Co3ReSi4 [No. 146]; r2SCAN meta-GGA; largest atomic moment 0.76 μB; magnetisation 0.25 T; size of the spin polarisation at Fermi level 68 %; lead of parallel spins over the best other order 9 meV per magnetic atom
Mg2MnNi2 [No. 139]; DFT (PBEsol) (remark: the magnetic order is undecided); largest atomic moment 3.13 μB; magnetisation 0.00 T; size of the spin polarisation at Fermi level 0.0 %; lead of parallel spins over the best other order -1 meV per magnetic atom
CoGaGe [P4/nmm]; r2SCAN meta-GGA (remark: the magnetic order is undecided); largest atomic moment 0.75 μB; magnetisation 0.00 T; size of the spin polarisation at Fermi level 0.0 %; lead of parallel spins over the best other order -1 meV per magnetic atom
BrGdS [No. 59]; r2SCAN+rVV10; largest atomic moment 6.96 μB; magnetisation 0.00 T; lead of parallel spins over the best other order -4 meV per magnetic atom
AuNpPb [No. 216]; DFT (PBE); largest atomic moment 3.77 μB; magnetisation 0.00 T; size of the spin polarisation at Fermi level 0.0 %; lead of parallel spins over the best other order -26 meV per magnetic atom
BCGd [No. 187]; DFT (PBE); largest atomic moment 6.87 μB; magnetisation 0.00 T; size of the spin polarisation at Fermi level 0.0 %; lead of parallel spins over the best other order -1 meV per magnetic atom
C2Gd2ISc [No. 164]; r2SCAN meta-GGA (remark: the magnetic order is undecided); largest atomic moment 6.92 μB; magnetisation 0.00 T; lead of parallel spins over the best other order -0.9 meV per magnetic atom
o-LiMnO2; r2SCAN+U; largest atomic moment 3.27 μB; magnetisation 0.00 T; lead of parallel spins over the best other order -93 meV per magnetic atom [lab value: ordered moment 3.69 μB (for Mn, at 11 K, by neutron diffraction, on a powder)]
MnClF [Pmmn]; r2SCAN+rVV10; largest atomic moment 4.14 μB; magnetisation 0.00 T; lead of parallel spins over the best other order -35.2 meV per magnetic atom
Rh2SnV [No. 225]; r2SCAN meta-GGA; largest atomic moment 1.87 μB; magnetisation 0.56 T; size of the spin polarisation at Fermi level 59 %; lead of parallel spins over the best other order 72 meV per magnetic atom
BaFe2KO6 [No. 166]; r2SCAN+U; largest atomic moment 3.88 μB; magnetisation 0.37 T; lead of parallel spins over the best other order -27.7 meV per magnetic atom
CrFeB2 [Amm2]; r2SCAN meta-GGA; largest atomic moment 2.00 μB; magnetisation 1.00 T; size of the spin polarisation at Fermi level 21 %; lead of parallel spins over the best other order 40 meV per magnetic atom
Fe6P2Si [No. 189]; r2SCAN meta-GGA; largest atomic moment 2.58 μB; magnetisation 1.40 T; size of the spin polarisation at Fermi level 16 %; lead of parallel spins over the best other order 12 meV per magnetic atom
AlNV3 [No. 63]; r2SCAN meta-GGA; largest atomic moment 0.41 μB; magnetisation 0.00 T; size of the spin polarisation at Fermi level 0.0 %; lead of parallel spins over the best other order -4.9 meV per magnetic atom
Ge2Mn2Th [No. 139]; r2SCAN meta-GGA; largest atomic moment 3.60 μB; magnetisation 0.00 T; size of the spin polarisation at Fermi level 0.0 %; lead of parallel spins over the best other order -135 meV per magnetic atom [lab value: Ge2Mn2Th (phase not stated): ordered moment 1.8 μB (for Mn, 80 K, approximate, common to the compound series, neutron diffraction)]
Li2Ni2O3 [No. 166]; r2SCAN meta-GGA; largest atomic moment 1.61 μB; magnetisation 0.00 T; lead of parallel spins over the best other order -79 meV per magnetic atom
Ga8RhU2 [No. 123]; r2SCAN meta-GGA; largest atomic moment 2.22 μB; magnetisation 0.00 T; size of the spin polarisation at Fermi level 0.0 %; lead of parallel spins over the best other order -106 meV per magnetic atom
CoFe2MnN4 [No. 121]; r2SCAN meta-GGA; largest atomic moment 3.03 μB; magnetisation 0.00 T; size of the spin polarisation at Fermi level 91 %
CGdRu2Si [No. 63]; r2SCAN meta-GGA; largest atomic moment 6.99 μB; magnetisation 0.00 T; size of the spin polarisation at Fermi level 0.0 %; lead of parallel spins over the best other order -5 meV per magnetic atom
LaCoSi [P4/nmm]; r2SCAN+rVV10 (remark: the magnetic order is undecided); largest atomic moment 0.84 μB; magnetisation 0.00 T; size of the spin polarisation at Fermi level 0.0 %; lead of parallel spins over the best other order -3 meV per magnetic atom
Mn8O21Sr8 [No. 10]; r2SCAN+U; largest atomic moment 3.17 μB; magnetisation 0.00 T; lead of parallel spins over the best other order -31 meV per magnetic atom
Ge4Mo3U2 [No. 14]; r2SCAN meta-GGA; largest atomic moment 2.15 μB; magnetisation 0.32 T; size of the spin polarisation at Fermi level 20 %; lead of parallel spins over the best other order 7 meV per magnetic atom
Ba2MnO3 [No. 15]; r2SCAN+U; largest atomic moment 3.85 μB; magnetisation 0.00 T; lead of parallel spins over the best other order -91 meV per magnetic atom
GeLaSc [No. 139]; r2SCAN meta-GGA; largest atomic moment 0.26 μB; magnetisation 0.15 T; size of the spin polarisation at Fermi level 61 %